crystal	space group	method	result	experiment
B3AsO6	C2	GGA-PBE	net magnetization 0.00 Bohr magnetons per atom	-
KPbFe2O3F3	Pc	r²SCAN+U	formation energy ΔE_cp relative to the most competing phases 46 meV/atom	-
AlBe2Ni5	P4/mmm	r²SCAN	shear modulus 103 GPa; E 263 GPa	-
CsMnFeTe3	Imm2	r²SCAN+rVV10	formation energy -0.59 eV atom⁻¹	-
AgLi2PS4	I-42m	r²SCAN	net magnetization 0.00 Bohr magnetons per atom	-
NbCuN2	C2/m	r²SCAN+rVV10	density 6.23 g/cc; E_coh 5.74 eV atom⁻¹	-
cupric fluoride	P42/n	r²SCAN+D4	net magnetization 0.00 Bohr magnetons per atom	-
Rb2LiCrI6	P-3m1	r²SCAN	net magnetization 0.00 Bohr magnetons per atom	-
TaBiBa2O6	R-3	HSEsol	calculated minimum direct band gap 3.50 eV; calculated energy gap including spin-orbit interaction 2.90 eV; density 8.25 g/cc; formation energy ΔE_cp relative to the most competing phases 14 meV/atom	TaBiBa2O6 (R-3): band gap = 3.2 eV (film, 40 nm, optical absorption)
BaCdC2O6	R-3	r²SCAN	mean atomic volume 13.9 A^3/atom	-
Ag2NaSbS3	Cc	r²SCAN+rVV10	net magnetization 0.00 Bohr magnetons per atom	-
GaFeLi2O4	I-42m	HSE06	largest local moment 3.82 μB; magnetic polarization J 0.00 T; ferromagnetic stabilization energy relative to the lowest competing magnetic order -7 meV per magnetic atom	-